Compound & Symmetry & Case & Method & Remark & Bulk modulus K [GPa] & lab value \\
\hline
KCuF6 & R-3 & - & r2SCAN & - & 22 & - \\
MnIn2 & P4/mmm & - & PBEsol & - & 79 & - \\
Pd2NiSn4 & R-3m & - & SevenNet-l3i5 (machine-learned potential) & - & 84 & - \\
C14H8S2 & P2_1/c & at the lattice parameters of C14H8Se2 & rVV10 & - & 8 & - \\
Cu2Cr3TaS8 & R-3m & - & PBEsol & not the ground state & 94 & - \\
LaTaP2 & R-3m & - & AM05 & - & 127 & - \\
Nb2WCo4Pt & Pmmm & - & PET-OMat-S (machine-learned potential) & - & 220 & - \\
Hf2Co2Au & P4/mbm & - & r2SCAN & - & 175 & - \\
UCr2 & Imma & - & SevenNet-0 (machine-learned potential) & doubtful: the cell is unstable against strain in DFT & 183 & - \\
ScSb & P2_13 & - & PBEsol & - & 76 & ScSb (Fm-3m): bulk modulus 58 GPa (powder, synchrotron X-ray diffraction under pressure) \\
Ru2VO6 & Cmmm & - & PBEsol & - & 275 & - \\
Co2Ni2AgAl5 & P2/m & - & SevenNet-l3i5 (machine-learned potential) & - & 157 & - \\
Fe2CuCo2NiGa2 & P-4m2 & - & SevenNet-l3i5 (machine-learned potential) & - & 173 & - \\
LiZrCoSi & F-43m & at the lattice parameters of LiZrIrSi & r2SCAN & - & 87 & - \\
PtAgCuAl & Pmmm & - & PET-MAD-S 1.6 (machine-learned potential) & - & 144 & - \\
V2WCr2 & R-3m & - & PBEsol & - & 252 & - \\